Computed values

compound & space group & system & method & remark & total magnetic moment per atom [Bohr magnetons per atom] & experiment \\
\hline
manganese bismuth telluride MnBi2Te4 & - & 2D sheet, biaxial strain ε_∥ = +3% & WC & - & 0.7 & - \\
VSSe & - & 2D sheet & DFT-PBEsol & - & 0.3 & - \\
Nd2O2S & P-3m1 & at the lattice parameters of Nd2O2Se & DFT-PBEsol & - & 1.2 & - \\
Co4ZnPb & P-6m2 & - & DFT-PBEsol & - & 0.9 & - \\
sodium lanthanum iron oxide NaLa4FeO8 & Cmmm & - & DFT (r2SCAN) & - & 0.0 & - \\
Fe & Im-3m & - & DFT-PBE & - & 2.1 & saturation moment per atom 2.2 μB (bcc) \\
NiO & Fm-3m & -0.75% biaxial strain in the (001) plane & DFT (LDA) & not the ground state & 0.0 & - \\
L10 NiFe & P4/mmm & ε_biax = +0.5% in the (001) plane & DFT (r2SCAN) & - & 1.8 & unstrained Fe0.5Ni0.5 (alloy, Fm-3m): saturation moment per atom 1.69 μB (experimental value quoted from Swartzendruber et al.) \\
ordered Hf0.25Zr0.5Ti0.25Se2 & Pmm2 & - & AM05 & - & 0.0 & - \\
Mn2NiAgAl4 & Pmmm & - & DFT-PBE & - & 0.5 & - \\
niobium manganese phosphide NbMnP & Pnma & uniaxial [010] strain of -3%, laterally clamped & DFT-PBE & - & 0.4 & - \\
Co2Ge & Pnma & -2.25% uniaxial strain along [100] & r²SCAN+rVV10 & - & 0.6 & - \\
La-Ir-Ni compound La3Ir8Ni & P63/mmc & - & DFT-PBE & - & 0.0 & - \\
Co3PbC & Pm-3m & - & DFT (r2SCAN) & - & 0.6 & - \\
spinel CdCr2O4 & Fd-3m & in the ferromagnetic phase & PBEsol+U & - & 0.9 & - \\
bismuth iron titanium oxide Bi6Fe2Ti3O18 & Cm & - & PBE+U & - & 0.0 & - \\